{"compound": "GeSb2Te4", "space_group": "R-3m", "system": "neutral Ge-on-Te antisite (next to 3 Sb and 3 Te), 28-atom cell", "method": "DFT (LDA)", "mean density of states in a window of roughly ±0.4 eV centred on EF [states/eV per atom]": 0.418}
{"compound": "In6Te3SeS2", "system": "freestanding sheet", "method": "DFT-PBE", "remark": "doubtful: it includes the strain energy of another functional's geometry", "formation energy [eV/atom]": -0.41}
{"compound": "WGeSi", "system": "(001)-oriented slab, ~12 Å thick ({110} of the parent tetragonal lattice), outermost Ge replaced by Ta", "method": "DFT-PBE", "mean density of states in a window of roughly ±0.2 eV centred on EF [states/eV per atom]": 0.440}
{"compound": "Pt4GeSi3", "space_group": "Pm", "system": "neutral Si-on-Pt antisite (site 4 of 4), 32-atom cell, from the pure elements", "method": "r²SCAN+D3(BJ)", "remark": "doubtful: it includes the strain energy of another functional's geometry", "ΔEf [eV]": 3.18}
{"compound": "Hg2MgS2Se(11-20)", "space_group": "P3m1, No. 156", "system": "4.2 Å thick", "method": "DFT-PBEsol", "ionization potential (IP) [eV]": 5.96}
{"compound": "BiInSb2Te6", "space_group": "Imm2", "system": "neutral Te vacancy (site 6 of 6), 30-atom cell", "method": "DFT-PBE", "mean density of states in a window of roughly ±0.4 eV centred on EF [states/eV per atom]": 0.418}
{"compound": "Li2NbBiO6 (lithium niobium bismuth oxide)", "space_group": "R-3, No. 148", "method": "DFT-PBEsol", "K0 [GPa]": 128}
{"compound": "orthorhombic palladium disulfide", "system": "freestanding sheet, N = 2 layers", "method": "DFT (LDA)", "ionization potential (IP) [eV]": 5.44}
{"compound": "Ni2CuSn", "space_group": "Ama2", "method": "MACE-MPA-0 (machine-learned potential)", "atomic volume [A^3/atom]": 13.4, "measured": "Ni2CuSn (Fm-3m): volume = 13.05 Å³/atom (diffraction)"}
{"compound": "SnSiC2", "space_group": "P3m1, No. 156", "system": "neutral C-site vacancy (V_C) (site 1 of 6), supercell size: 36 atoms", "method": "DFT-PBEsol", "remark": "doubtful: the moment doesn't fit the electron count, so bands are partly filled on this k-mesh", "total magnetic moment per cell [Bohr magnetons]": 1.631, "maximum spin magnetic moment on a single atom [Bohr magnetons]": 0.158}
{"compound": "Sn2GeSiO8", "space_group": "Pmmm, No. 47", "system": "neutral Ge-on-Sn antisite defect (Ge_Sn) (site 2 of 2), supercell size: 24 atoms", "method": "HSE06@PBE", "calculated width of the largest electronic gap close to EF [eV]": 2.668, "calculated occupied-unoccupied gap [eV]": 2.668}
{"compound": "Al3InN4 (aluminum indium nitride)", "space_group": "P-43m, No. 215", "method": "DFT-r2SCAN", "calculated width of the largest electronic gap close to EF [eV]": 3.053, "calculated occupied-unoccupied gap [eV]": 3.053}
{"compound": "W2Se3S", "space_group": "Cm, No. 8", "method": "DFT (LDA)", "remark": "doubtful: it includes the strain energy of another functional's geometry", "formation energy [eV/atom]": -0.71}
{"compound": "InAlAs2 (indium aluminum arsenide)", "space_group": "Cm, No. 8", "method": "GW (G0W0@PBE)", "calculated E_gap [eV]": 1.26}
{"compound": "In3PAsSb", "space_group": "P3m1, No. 156", "method": "DFT-PBEsol", "remark": "doubtful", "Hill-averaged shear modulus GH [GPa]": 21.43, "polycrystalline Young's modulus (Hill) [GPa]": 56.60, "elastic modulus C11 [GPa]": 82.34, "elastic modulus C12 [GPa]": 43.02, "elastic modulus C13 [GPa]": 30.63, "elastic modulus C33 [GPa]": 100.4}
{"compound": "alpha-AuTi3", "space_group": "Pm-3m", "system": "(111) surface, 13.9 Å film", "method": "DFT-PBEsol", "mean nearest-neighbor separation [angstrom]": 2.818, "extent of the slab's atomic coordinates along the surface normal [angstrom]": 11.57, "smallest interatomic separation [angstrom]": 2.805}
{"compound": "Sc2InGaO6", "space_group": "R3", "method": "DFT-r2SCAN", "remark": "doubtful", "direction-averaged hole mass mh (harmonic mean) [m_0]": 2.193}
{"compound": "BiSbSTe2", "space_group": "C2/m, No. 12", "method": "PBE+D3", "K0 [GPa]": 26}
{"compound": "CoCuSi4", "space_group": "R-3m", "system": "Pd substituting for Cu, 1 in 4", "method": "DFT-PBE", "mean density of states in a window of roughly ±0.4 eV centred on EF [states/eV per atom]": 0.288}
{"compound": "Ge3C(11-20)", "space_group": "P-6m2, No. 187", "system": "5.4 Å thick", "method": "DFT (LDA)", "mean density of states in a window of roughly ±0.2 eV centred on EF [states/eV per atom]": 0.275}
{"compound": "Zr3Si3N8", "space_group": "R3", "system": "neutral N vacancy (next to 3 Si), 28-atom cell, from the pure elements", "method": "DFT-r2SCAN", "ΔEf [eV]": 5.10}
{"compound": "CrSiTe3", "space_group": "R-3", "method": "DFT-HSE06", "remark": "doubtful: the step to a band edge, which was taken from another method's bands, may not hold here", "calculated E_gap [eV]": 0.95, "measured": "band gap = 0.4 eV (layered rhombohedral R-3, single crystal, 300 K, UV-visible absorption)"}
{"compound": "W3NbTe6S2", "system": "freestanding sheet", "method": "r²SCAN+rVV10", "workfunction [eV]": 5.08}
{"compound": "intermetallic Co2Al5", "space_group": "P63/mmc, No. 194", "system": "substitutional Si on the Al site (Si_Al) (next to 10 Al and 3 Co), 1-in-20 replacement", "method": "DFT-r2SCAN", "substitutional energy [eV]": 0.47}
{"compound": "Ga3AlTe2Se2", "space_group": "Cm, No. 8", "method": "DFT (LDA)", "remark": "doubtful: it includes the strain energy of another functional's geometry", "enthalpy of mixing ΔH_mix from the R3m end members Al2TeSe and Ga2TeSe [meV per atom]": -6.623}
{"compound": "intermetallic AuAg(10-10)", "space_group": "R-3m, No. 166", "system": "6.8 Å thick", "method": "DFT-PBEsol", "workfunction [eV]": 4.71}
{"compound": "Th2Cu", "space_group": "I4/mcm", "system": "(101) surface, 4.4 Å film", "method": "DFT-r2SCAN", "workfunction [eV]": 3.11}
{"compound": "CsCl-type PbLi(110)", "system": "12.4 Å thick", "method": "revPBE", "workfunction [eV]": 3.64}
{"compound": "TaSiC2", "space_group": "P3m1", "method": "LAK", "remark": "doubtful: it includes the strain energy of another functional's geometry", "formation energy [eV/atom]": -0.06}
{"compound": "gold(001)", "space_group": "Fm-3m, No. 225", "system": "8.3 Å thick", "method": "DFT-PBE", "mean nearest-neighbor separation [angstrom]": 2.917, "extent of the slab's atomic coordinates along the surface normal [angstrom]": 6.172, "smallest interatomic separation [angstrom]": 2.917}
{"compound": "Rb2SbCl6", "space_group": "Fm-3m", "system": "(111) surface, 17.5 Å film", "method": "DFT-PBEsol", "mean density of states in a window of roughly ±0.2 eV centred on EF [states/eV per atom]": 0.374}
{"compound": "Zn2Cd2Mg2S5O", "space_group": "Cm, No. 8", "method": "PBE+D3(BJ)", "formation energy [eV/atom]": -1.09}